Calculated properties

Li3Mg5 [P3m1] by PET-OMat-S (machine-learned potential) -> V/N 21.6 Å3/atom
InGa3Al2N6 [Pm], +1% uniaxial strain along [010] by DFT (r2SCAN) -> V/N 11.8 Å3/atom
Si3Ge5 [P-43m] by GFN1-xTB (tight binding) -> V/N 23.4 Å3/atom
GeSi3 [P-4m2], -3% biaxial strain in the (001) plane by DFT (PBE) -> V/N 20.3 Å3/atom
MgHg3O4 [P3m1] by DFT (r2SCAN) -> V/N 15.9 Å3/atom
InAlN2 [I-42d] by PET-OMAD-S (machine-learned potential) -> V/N 12.7 Å3/atom
GeO2 [Fm-3m], at 6 GPa by DFT (PBE) -> V/N 9.4 Å3/atom [measured: GeO2 (P42/mnm) at ambient pressure: volume = 9.21 Å³/atom (diffraction)]
Y3Al2 [P4_2/mnm] by DFT (r2SCAN) -> V/N 26.0 Å3/atom